DFT results

r2SCAN gives trigonal Pt2CoTi2Si4 (P-3m1) a near-Fermi-level density of states (DOS, window half-width ≈ 0.2 eV) of 0.567 states/eV per atom, a modulus of rigidity (Hill average) of 52.45 GPa, a Hill-averaged Young's modulus of 142.8 GPa, an elastic stiffness coefficient c11 of 263.3 GPa, an elastic stiffness coefficient c12 of 135.9 GPa and an elastic stiffness coefficient c13 of 125.4 GPa. SevenNet-l3i5 (machine-learned potential) predicts that orthorhombic PdIr5 (Cmmm) has a K0 of 313 GPa. DD-RSH-CAM predicts that rhombohedral GaBPAs (R3m) (+2.4% biaxial strain in the (0001) plane, other dimensions held) has a calculated minimum direct band gap of 1.566 eV. PBEsol gives Rb2KNbO4 (I-42m) an elastic stiffness coefficient c13 of 28.17 GPa, an elastic stiffness coefficient c33 of 51.85 GPa, an elastic stiffness coefficient c44 of 9.16 GPa, a Poisson's ratio (Voigt–Reuss–Hill average) of 0.371, a polycrystalline longitudinal sound velocity of 3.653 km/s and a transverse acoustic velocity vT in polycrystalline form of 1.654 km/s. optPBE-vdW gives cubic InLi2Ce (Fm-3m) a near-Fermi-level density of states (DOS, window half-width ≈ 0.2 eV) of 1.873 states/eV per atom, a Fermi velocity averaged over the Fermi surface of 0.625 10⁵ m/s, a spin polarization around the Fermi energy of 85.68 % and a largest atomic spin magnetic moment of 0.931 μ_B. HSE06 gives triclinic Fe2Si8As3P5 (P1) (P1 order with 53% unlike pairs) a ΔHf of -0.16 eV atom⁻¹. HISS predicts that monoclinic Ca2Ge4Se3S3 (P2/m) has a calculated minimum direct band gap of 1.412 eV and a harmonic mean of the directional hole effective masses of 0.231 m₀. LDA (VWN) predicts that NiAs-type SnIr (P6_3/mmc) has a near-Fermi-level density of states (DOS, window half-width ≈ 0.2 eV) of 0.400 states/eV per atom and a Fermi velocity averaged over the Fermi surface of 7.608 10⁵ m/s. LAK predicts that tetragonal VHfSi (P4/nmm) has a ΔHf of -0.76 eV atom⁻¹. PBEsol predicts that orthorhombic ScGe2 (Cmcm) (-1.6% biaxial strain in the (001) plane) has a near-Fermi-level density of states (DOS, window half-width ≈ 0.2 eV) of 0.367 states/eV per atom, an E_strain of 5.007 meV atom⁻¹ and a mean in-plane normal stress in the tension-positive convention of -2.897 GPa. DD-r²SCANH predicts that rhombohedral MgSbSe3 (R-3) has a calculated E_gap of 1.79 eV. HSE06+D3(BJ) gives orthorhombic SnH3BrClF (Pnma) a calculated minimum direct band gap of 4.151 eV, a harmonic mean of the directional hole effective masses of 3.343 m₀, a modulus of rigidity (Hill average) of 2.22 GPa, a Hill-averaged Young's modulus of 5.68 GPa and a Poisson's ratio (Voigt–Reuss–Hill average) of 0.278. PBEsol predicts that cubic In2Sr6O (Fm-3m) has a ΔHf of -0.81 eV atom⁻¹. PET-OMat-S (machine-learned potential) predicts that NiAu2In2 (P-3m1) has a ΔHf of -0.06 eV atom⁻¹. rMS-RPBEl predicts that Mn2Co3Si (P-3m1) (remark: doubtful: it includes the strain energy of another functional's geometry) has a ΔHf of -0.42 eV atom⁻¹. SOGGA11 predicts that orthorhombic BiPt3Sb2 (Cmcm) has a mean atomic volume of 21.4 A^3/atom. r²SCAN+D3(BJ) predicts that rhombohedral Te3As4 (R-3m) (+2.4% biaxial strain in the (0001) plane) has a mean atomic volume of 26.0 A^3/atom. r²SCAN+rVV10+SOC predicts that Lu2Si2O7 (C2/m) (+1.12% shear strain between [001] and [010]) has a harmonic mean of the directional hole effective masses of 3.116 m₀, an E_strain of 0.380 meV atom⁻¹ and a σ_shear of 0.875 GPa. LDA predicts that Hg3SSe2 (P3m1) (remark: doubtful: it includes the strain energy of another functional's geometry) has a ΔHf of -0.25 eV atom⁻¹. LDA gives orthorhombic Mn2KBr7 (Cmmm) (remark: not the ground state; doubtful: it includes the strain energy of another functional's geometry) a ΔHf of -1.14 eV atom⁻¹. vdW-DF gives trigonal ZnHg2SeTe2 (P3m1) a lowest ω_opt(Γ) (< 0 if imaginary) of 16.50 cm^-1. HSE06+D3(BJ) predicts that C14H10N4O4 (P-1) (-0.8% uniaxial strain along [100]) has a mean atomic volume of 10.5 A^3/atom. As measured, unstrained C14H10N4O4 (P-1) has a volume of 10.53 Å³/atom (298 K, diffraction). SevenNet-0 (machine-learned potential) gives trigonal CdBe4S5 (P3m1) a mean atomic volume of 16.4 A^3/atom. PBEsol predicts that tetragonal Sn2Fe2Y (I4/mmm) has a mean atomic volume of 19.5 A^3/atom. r²SCAN+rVV10 gives Cd2Pb4I11Br (Pm) (remark: without LO-TO splitting) a top zone-centre optical mode of 138 cm^-1. PET-OMAD-S (machine-learned potential) predicts that orthorhombic Ga5P2AsSb2 (Imm2) has a ΔHf of -0.23 eV atom⁻¹. PBEsol predicts that Fe2Co2Pd3 (R3m) (+1.6% biaxial strain in the (0001) plane) has a mean atomic volume of 13.0 A^3/atom. PBEsol+DMFT gives rhombohedral PtFeF6 (R-3) a calculated E_gap of 1.14 eV. LDA predicts that monoclinic SnWS3Se (Pm) has a near-Fermi-level density of states (DOS, window half-width ≈ 0.2 eV) of 0.227 states/eV per atom. r2SCAN gives Mn5MoSi2 (P-4m2) (remark: doubtful) a magnetization M of 0.91 Bohr magnetons per atom. r2SCAN predicts that GaBN2 (P-4m2) (-1% uniaxial strain along [110]) (remark: doubtful: the result may have an error that comes from the set-up or the analysis) has an electron effective mass m* of 0.46 m₀. r2SCAN predicts that tetragonal Mo3W4 (I4/mmm) (+1% uniaxial strain along [110]) has an average lateral strain of -0.286 %.